DFT results

## germanium(II) sulfide, ultrathin sheet
vdW-DF2 results
ionization potential: 5.21 eV

## Ge2SSe [R-3m]
rev-vdW-DF2 results
volumetric mass density: 5.047 g cm⁻³
mean nearest-neighbor separation: 2.743 angstrom
length of lattice vector a: 3.908 angstrom
cell length c: 19.12 angstrom
shortest Ge nearest-neighbor distance: 2.724 angstrom

## mercury bismuth chloride (Hg2BiCl) [R3m]
MACE-MPA-0 (machine-learned potential) results
average volume per atom: 36.8 A^3/atom

## Ga2SeS [P63mc], +2% uniaxial strain along [1-100]
PBE+D3(BJ) results
remark: doubtful
average electronic part of the relative permittivity: 7.226
static refractive index n(0) averaged over directions: 2.688
observed: unstrained Ga2SeS (alloy, P63/mmc): electronic permittivity = 6.21 (single-oscillator fit of optical refractive index)

## 1T-TaSe2 [P-3m1], +1% biaxial strain in the (0001) plane
rev-vdW-DF2 results
average volume per atom: 22.1 A^3/atom
observed: unstrained TaSe2 (P63/mmc): volume = 21.75 Å³/atom (diffraction)

## scandium gallium nitride (ScGa2N3) [Imm2]
rVV10 results
effective mass of electrons: 0.30 m_e

## Pb2BiAsO6 [P4/mmm]
DFT (r2SCAN) results
electronic density of states near the Fermi level (within about 0.2 eV): 0.151 states/eV per atom

## sodium bismuth zirconium oxide (NaBiZr2O6) [P4mm]
DFT (r2SCAN) results
formation energy from the elements: -2.81 eV per atom

## beta-LiAl [Fd-3m]
PET-OMAD-S (machine-learned potential) results
polycrystalline P-wave velocity: 7.096 km s⁻¹
isotropic aggregate V_S: 4.248 km s⁻¹
Debye temperature (elastic): 558.2 K

## hexagonal boron nitride
GW (G₀W₀@PBE) results
calculated band gap E_g: 4.93 eV
observed: band gap = 6.4 eV (hexagonal, approximate)

## tungsten molybdenum telluride (WMoTe4) [P-6m2], -1.5% equibiaxial strain in (0001)
rev-vdW-DF2 results
remark: without LO-TO splitting
highest-frequency Γ mode without LO–TO splitting: 285 cm^-1

## TiSiC2 [P3m1], -1% equibiaxial strain in (0001)
DFT (LDA) results
lowest ω_opt(Γ) (< 0 if imaginary): 51.64 cm^-1

## CdI2-type FeBr2 [P-3m1], -1% uniaxial strain along [11-20]
rev-vdW-DF2 results
average volume per atom: 24.1 A^3/atom
observed: unstrained FeBr2 (P-3m1): volume = 25.63 Å³/atom (293 K, diffraction)

## gallium aluminum oxide (GaAlO3) [Cm], -1% [001] uniaxial strain
DFT (PBEsol) results
elastic strain energy: 0.823 meV atom⁻¹
axial stress under uniaxial loading (tensile positive): -2.476 GPa

## Hf3ZrO8 [Amm2]
BLYP results
formation energy from the elements: -3.73 eV per atom

## LN [P2_1/c], +3% [010] uniaxial strain
r²SCANh results
calculated lowest direct bandgap: 4.627 eV
observed: unstrained LiNbO3 (R3c): smallest direct gap = 4.0 eV (single crystal, 298 K, direct transition)

## TiRu2Al [Fm-3m], on the lattice of TiNi2Al
DFT (PBE) results
electronic density of states near the Fermi level (within about 0.2 eV): 0.827 states/eV per atom
average Fermi velocity: 3.578 10⁵ m/s

## potassium lanthanum gold oxide (KLaAu4O8) [I-4]
HSE06@PBE results
calculated lowest direct bandgap: 3.281 eV

## cesium cobalt zinc chloride (Cs6CoZnCl10) [I-42m]
PET-OMat-S (machine-learned potential) results
B_0: 11 GPa

## Heusler MnFe2Al [Fm-3m]
DFT (PBE) results
volumetric mass density: 6.996 g cm⁻³
mean nearest-neighbor separation: 2.462 angstrom
length of lattice vector a: 5.686 angstrom
⟨d⟩ from the Mn site to its 8 NNs: 2.462 angstrom
observed: a = 5.836 Å (experiment)

## lutetium orthotantalate [P-4m2]
DFT (PBEsol) results
average volume per atom: 11.0 A^3/atom
observed: LuTaO4 (P2/c): volume = 11.92 Å³/atom (diffraction)

## Sc2GaAlO6 [P-6m2], +1.5% biaxial strain in the (10-10) plane
hybrid DFT (HSE06) results
calculated lowest direct bandgap: 4.960 eV

## calcium zirconium titanium oxide (Ca2ZrTiO6) [P4/mmm]
PBE0 results
calculated lowest direct bandgap: 4.840 eV

## InAl2PAs2 [I-4m2], at 0.5 GPa
PW91 results
average volume per atom: 24.1 A^3/atom